Computed values

VMgO3 (010) (space group Cmcm, orthorhombic) (5.1 Å thick film) was studied in DFT (r2SCAN), where its electron affinity equals 3.24 eV.
AlGaSc2N4 (010) (space group C2/m, monoclinic) (6.1 Å thick film) was studied in DFT (LDA), where its electron affinity equals 2.87 eV.
Hg3Cs2Ge2S8 (001) (space group P-1, triclinic) (8.5 Å thick film) was studied in DFT (LDA), where its electron affinity equals 3.87 eV.
CdMgS2 (010) (space group Cm, monoclinic) (4.1 Å thick film) was studied in TASK, where its electron affinity equals 2.26 eV.
The (110) face of CsO (caesium peroxide) (space group Cmce, orthorhombic) (13.3 Å thick film) was studied in DFT (r2SCAN), where its electron affinity equals 0.46 eV.
A two-dimensional structure of ScSiTe3 (space group P-31m, trigonal) (1L nanosheet) was studied in r²SCAN+rVV10, where its electron affinity equals 4.73 eV.
Within rev-vdW-DF2, a two-dimensional structure of Ga3In3Se4Te2 (space group Cm, monoclinic) (N = 2 layers) (remark: doubtful) is found to have an electron affinity of 4.56 eV.
A two-dimensional structure of MoTe2 (molybdenum(IV) telluride) (space group P6_3mc, hexagonal) (N = 3 layers) was studied in DFT (LDA) (remark: doubtful), where its electron affinity equals 4.09 eV. Experiment gives MoTe2 (P63/mmc) an electron affinity of 4.14 eV (film, 5.6 nm, UPS valence edge combined with the Tauc gap).